In the lab, AuCu3 (Pm-3m) shows a volume of 13.08 Å³/atom (diffraction). GGA-PBE predicts that auricupride (AuCu3) has a V/N of 14 Å^3/atom.

PET-OMat-S (machine-learned potential) gives tetragonal NiPd [I41/amd] a V/N of 13 Å^3/atom.

When NbIr3 (Pm-3m) is measured, the volume is 14.75 Å³/atom (diffraction). optB88-vdW gives L12 NbIr3 a V/N of 15 Å^3/atom.

In experiments on unstrained ZrIr3 (Pm-3m), the volume is 15.29 Å³/atom (diffraction). GGA-PBEsol predicts that L12 ZrIr3 [Pm-3m] (-1.5% biaxial strain in the (001) plane) has a V/N of 15 Å^3/atom.